PET-OMAD-S+D3(BJ) (machine-learned potential) predicts that Mg3STe2 (P-3m1) (+2% biaxial strain in the (10-10) plane) has a volume of 22 Å³ per atom.
PET-OMAD-S (machine-learned potential) gives NbAl3 (Pm-3m) a volume of 16 Å³ per atom.
PBEsol gives ZrRuNiGa (F-43m) a volume of 15 Å³ per atom.
r2SCAN-L predicts that ordered Cd0.2Mg0.8S0.4Se0.6 (R3m) has a volume of 25 Å³ per atom.
PET-OMat-S (machine-learned potential) predicts that Ta3CN2 (Amm2) has a volume of 12 Å³ per atom.
TM predicts that Ca4Al6O13 (I-43m) has a volume of 15 Å³ per atom. In experiments on it, the volume is 15.12 Å³/atom (diffraction).
HSEsol predicts that RaMgPH (P3m1) ((0001) in-plane biaxial strain of +1%) has a volume of 22 Å³ per atom.
LDA gives ScNi3Al4 (Im-3m) a volume of 13 Å³ per atom.
r2SCAN+rVV10 gives Pb2HfNbO6 (R3m) a volume of 14 Å³ per atom.
CHGNet 0.3.0 (machine-learned potential) gives ordered In0.25Ga0.25Al0.5N (I-4) ((001) in-plane biaxial strain of -1.5%) a volume of 12 Å³ per atom.
vdW-DF3-opt1 predicts that Ba2AuSb (Fm-3m) has a volume of 34 Å³ per atom.
PBEsol gives AgTlSSe (I212121) a volume of 27 Å³ per atom.
PET-OMat-S (machine-learned potential) predicts that Hf2IrRh (Fm-3m) has a volume of 18 Å³ per atom.
PET-OMat-S (machine-learned potential) gives HfZr2VN4 (P3m1) a volume of 11 Å³ per atom.
PBEsol gives NiAs-type PtSn ((11-20) in-plane biaxial strain of +1.6%) a volume of 20 Å³ per atom. When unstrained PtSn (P63/mmc) is measured, the volume is 19.81 Å³/atom (diffraction).
PBEsol gives IrN2 (P21/c) (-2.4% biaxial strain in the (010) plane) a volume of 9 Å³ per atom.
HSE06 predicts that RuAl3 (Cmcm) has a volume of 15 Å³ per atom.
PET-MAD-S 1.6 (machine-learned potential) predicts that MgCrO4 (I41/amd) has a volume of 11 Å³ per atom. In experiments on MgCrO4 (Cmcm), the volume is 11.78 Å³/atom (diffraction).
HSE06 gives ordered Cs0.25K0.75Cl (Cmmm) ((010) in-plane biaxial strain of +1.5%) a volume of 36 Å³ per atom.
PBEsol gives Sc2TeS (R3m) (-1% biaxial strain in the (11-20) plane) a volume of 20 Å³ per atom.
HSE06+D3(BJ) predicts that ordered Hf0.2Ti0.8S0.8Se1.2 (P3m1) (uniaxial strain ε = -2.4% along [1-100]) has a volume of 20 Å³ per atom.
r2SCAN predicts that LaAg2Al2 (I4/mmm) (at 6 GPa) has a volume of 20 Å³ per atom.
PBEsol predicts that CaGa6 (P4/mmm) has a volume of 19 Å³ per atom.
SG4 gives BaMgCd (P-6m2) a volume of 32 Å³ per atom.